Calculated properties

Calculations on orthorhombic SnPd2 with DFT (PBE) yield a crystal density of 10.62 g/cm^3, an energy above the lowest-energy combination of other phases of -8 meV atom⁻¹, a cohesive energy Ec of 4.06 eV/atom and a N(EF) of 0.41 per eV per atom. When SnPd2 (Pnma) is measured, the density is 11.08 g/cm³ (paolovite, calculated from cell, X-ray).
Calculations on TiLiCl3 (space group R3c) with r²SCAN+U+rVV10 yield a calculated smallest direct band-gap energy Eg,dir of 1.78 eV.
With HSE06 with spin-orbit coupling, we obtain for Cu2SnS3 (dicopper tin trisulfide) (space group Imm2) a ΔEg (smallest vertical gap minus band gap, HSE06 with SOC) of 0.00 eV and a HSE06 band gap reduction due to spin-orbit coupling of 0.00 eV.
Calculations on Y9Cu (space group P4/mmm) with r2SCAN meta-GGA yield a calculated band gap of 0.00 eV.
With r2SCAN meta-GGA, we obtain for NaB2F7 (space group Cm) a cell volume per atom of 14.4 A^3/atom.
Calculations on LiGaSi2O6 (space group Cc) with r2SCAN meta-GGA yield a cell volume per atom of 16.9 A^3/atom. As measured, LiGaSi2O6 (P21/c) has a volume of 10.08 Å³/atom (273 K, diffraction).
Calculations on MnZnPN3 (space group P21) with r²SCAN+rVV10 yield a maximum atomic magnetic moment μ_max of 3.87 Bohr magnetons, a magnetization of 0.00 T and an energy gain of the FM state over the most stable alternative spin configuration of -117.7 meV per magnetic atom.
Calculations on MgBa2Cl6 (space group Fm-3m) with r²SCAN0 yield a formation energy per atom of -2.68 eV/atom.
With DFT (PBE), we obtain for LiH (lithium hydride) (space group I-43d) a K0 of 25 GPa. In the lab, LiH (Fm-3m) shows a bulk modulus of 31.3 GPa (single crystal, 298 K, natural Li isotopes, adiabatic).
Calculations on KFeO2 (potassium ferrite) (space group I-42d) with r²SCAN+U, quasi-harmonic to first order yield a r2SCAN+U mean linear CTE at 300 K of 12.7 ×10⁻⁶ K⁻¹, an average linear CTE (300–1000 K, r2SCAN+U) of 14.1 ×10⁻⁶ K⁻¹, an average Grüneisen parameter at 300 K (r2SCAN+U) of 0.96 and a (∂p/∂T)_V (300 K, r2SCAN+U) of 2.06 MPa/K.
Calculations on CoTaB2 (space group Pnma) with r2SCAN meta-GGA yield a cell volume per atom of 9.4 A^3/atom.
With HSE06 hybrid DFT, we obtain for Tl3NbTe4 (space group I-42m) a calculated band gap of 0.00 eV.